Ta3Cr2Mo4 (P-3m1), +2.25% uniaxial strain along [1-100], other dimensions held | r²SCAN | average DOS within approximately ±0.2 eV of the Fermi level 0.566 states/eV per atom | strain energy E_s 8.305 meV atom⁻¹ | stress along the uniaxial loading direction (positive for tension) 7.375 GPa
Al2NiS4 (C2/m) | r²SCAN (remark: not the ground state; doubtful) | average DOS within approximately ±0.2 eV of the Fermi level 0.444 states/eV per atom
NiBa4P (P2/m) | SG4 | average DOS within approximately ±0.2 eV of the Fermi level 0.694 states/eV per atom
Cu2PtY3Mg3 (P-62m) | OFR2 | average DOS within approximately ±0.2 eV of the Fermi level 0.991 states/eV per atom
GaRh2Ti (Fm-3m) | r²SCAN | average DOS within approximately ±0.2 eV of the Fermi level 0.780 states/eV per atom | average band velocity magnitude at E_F 2.675 10⁵ m/s
CaNi2As2 (P4/nmm), -1.5% biaxial strain in the (001) plane | GGA-PBEsol (remark: doubtful: the k-mesh, or the interpolation on it, may be too coarse) | average DOS within approximately ±0.2 eV of the Fermi level 0.579 states/eV per atom
Ni4Pt3Mn (P4/mmm), biaxial ε_∥ = +1%, (001) plane | LDA (remark: not the ground state) | average DOS within approximately ±0.2 eV of the Fermi level 1.634 states/eV per atom | spin polarization around the Fermi energy -5.66 % | max. atomic spin moment m_s 2.724 Bohr magnetons
Mn2BaNP (Cmcm), under 2.5 GPa | mBEEF (remark: not the ground state) | average DOS within approximately ±0.2 eV of the Fermi level 0.741 states/eV per atom | spin polarization around the Fermi energy -5.26 %
IrReMoGe (F-43m) | r²SCAN | average DOS within approximately ±0.2 eV of the Fermi level 1.006 states/eV per atom | average band velocity magnitude at E_F 2.898 10⁵ m/s
Nb3W3Mo2 (Cmm2), +2% uniaxial strain along [100] | HSE | average DOS within approximately ±0.2 eV of the Fermi level 0.501 states/eV per atom
Sn4PbZnN2 (P-6m2) | HSE | average DOS within approximately ±0.2 eV of the Fermi level 0.265 states/eV per atom
2H-TaSe2, uniaxial strain ∥ [11-20]: -3% | OFR2 | average DOS within approximately ±0.2 eV of the Fermi level 0.798 states/eV per atom
SnHg2S2Te (I4/mmm), under 4.5 GPa | LAK | average DOS within approximately ±0.2 eV of the Fermi level 0.262 states/eV per atom
ZnCdCaSi2 (I-4m2) | WC | average DOS within approximately ±0.2 eV of the Fermi level 0.303 states/eV per atom
Ti6O (P-31m), +2% uniaxial strain along [0001], other dimensions held | optB86b-vdW | average DOS within approximately ±0.2 eV of the Fermi level 0.828 states/eV per atom
TiVN2 (C2/m) | WC | average DOS within approximately ±0.2 eV of the Fermi level 0.368 states/eV per atom
CuAu-type PtNi, biaxial ε_∥ = -1.2%, (100) plane | r2SCAN-L | average DOS within approximately ±0.2 eV of the Fermi level 1.165 states/eV per atom | average band velocity magnitude at E_F 3.686 10⁵ m/s | spin polarization around the Fermi energy -55.34 % | max. atomic spin moment m_s 0.765 Bohr magnetons | strain energy E_s 4.518 meV atom⁻¹ | mean in-plane stress σ_∥ (positive = tensile) -4.030 GPa [experimental value: unstrained Ni0.5Pt0.5 (alloy, Fm-3m): ordered moment = 0.28 μB (for Ni, magnetic diffuse neutron scattering)]
NiPt4Fe5 (Pmmm) | r²SCAN | average DOS within approximately ±0.2 eV of the Fermi level 0.593 states/eV per atom | spin polarization around the Fermi energy -56.60 % | max. atomic spin moment m_s 3.302 Bohr magnetons
TiMnPdCd (Pmmm), -0.75% biaxial strain in the (010) plane | GGA-PBEsol (remark: doubtful) | average DOS within approximately ±0.2 eV of the Fermi level 0.838 states/eV per atom | average band velocity magnitude at E_F 2.511 10⁵ m/s | spin polarization around the Fermi energy -53.58 % | max. atomic spin moment m_s 2.378 Bohr magnetons | strain energy E_s 0.863 meV atom⁻¹ | mean in-plane stress σ_∥ (positive = tensile) -1.191 GPa
tetragonal HgO | GGA-PBEsol | average DOS within approximately ±0.2 eV of the Fermi level 0.376 states/eV per atom | average band velocity magnitude at E_F 3.224 10⁵ m/s
Ni6CrSb (P4/mmm), +1.6% axial strain along [110] at fixed cross-section | r²SCAN | average DOS within approximately ±0.2 eV of the Fermi level 0.952 states/eV per atom | spin polarization around the Fermi energy 35.00 % | max. atomic spin moment m_s 2.650 Bohr magnetons
CaRhFeGe2 (I-4m2) | TASK | average DOS within approximately ±0.2 eV of the Fermi level 0.800 states/eV per atom | spin polarization around the Fermi energy -43.09 % | max. atomic spin moment m_s 2.824 Bohr magnetons
Pd2Pt2Co (I4/mmm), under 5 GPa | v2-sregTM | average DOS within approximately ±0.2 eV of the Fermi level 1.177 states/eV per atom | spin polarization around the Fermi energy -23.00 % | max. atomic spin moment m_s 2.029 Bohr magnetons
TaP (Fm-3m) | TPSS | average DOS within approximately ±0.2 eV of the Fermi level 0.677 states/eV per atom | average band velocity magnitude at E_F 7.262 10⁵ m/s